First-principles data

GGA-PBEsol gives ScIrCoAl (I-4m2) a calculated bandgap of 0.00 eV. LDA gives La2CuGa (Pmm2) a calculated bandgap of 0.00 eV. r2SCANh gives Na2ZnSnCl6 (R3) a calculated bandgap of 3.82 eV. DD-RSH-CAM predicts that hexagonal dilithium peroxide (P63/mmc) (-1% uniaxial strain along [11-20]) has a calculated bandgap of 6.98 eV. When unstrained LiO (P63/mmc) is measured, the optical gap is 3.0 eV (powder, 295 K, UV/Vis diffuse reflectance). r2SCAN+rVV10 predicts that Ru2NiAl2 (I4mm) has a calculated bandgap of 0.00 eV. HSE06 gives YScSi2O7 (C2) a calculated bandgap of 6.69 eV. HSE06 gives Hf3Pt2SSe9 (P3m1) (+0.5% uniaxial strain along [1-100]) a calculated bandgap of 0.73 eV. HISS gives GaAlAsSb (P3m1) a calculated bandgap of 0.63 eV. HSE06 gives MgZrRu4 (F-43m) (+1% biaxial strain in the (001) plane) a calculated bandgap of 0.00 eV. GW (G0W0@r2SCAN) gives K6Au4BrCl (I4/mmm) a calculated bandgap of 1.39 eV. GW (G0W0@r2SCAN) gives Al7NAs6 (R3) a calculated bandgap of 2.09 eV. HSEsol gives BaCrF6 (R-3m) (at 12 GPa) (remark: doubtful: the run may have ended in a false, metastable or unconverged electronic or spin state) a calculated bandgap of 0.00 eV.